First-principles data

Sb4As2SeS2 [C2/m]; PBEsol; V/N 25.7 Å³ per atom
CdS [Cm]; HSE06; V/N 25.6 Å³ per atom; vs experimental value: CdS (F-43m): volume = 24.81 Å³/atom (diffraction)
MgScRhPt [P-42m]; PET-OMAD-S (machine-learned potential); V/N 15.7 Å³ per atom
Fe5Pt2Pd2Ni [P4mm]; r2SCAN; V/N 13.3 Å³ per atom
Sc3BC3 [P4/mmm]; r2SCAN+rVV10; V/N 12.2 Å³ per atom
Na4MgSiGeSe6 [P1]; r2SCAN; V/N 23.8 Å³ per atom
MoMnFeAl [F-43m]; PBEsol; V/N 12.2 Å³ per atom
BaSr3O8 [Fmmm]; PBEsol; V/N 15.6 Å³ per atom
Cs2AgNbS4 [Fddd]; PET-OMat-S (machine-learned potential); V/N 34.4 Å³ per atom; vs experimental value: volume = 32.21 Å³/atom (diffraction)
CsZn4PAs2 [P4/mmm]; PBEsol; V/N 21.8 Å³ per atom
MgZr2N [R3m]; r2SCAN+rVV10; V/N 18.0 Å³ per atom
Mg2Si [P4/nmm]; MACE-MPA-0 (machine-learned potential); V/N 19.9 Å³ per atom; vs experimental value: Mg2Si (Fm-3m): volume = 21.22 Å³/atom (diffraction)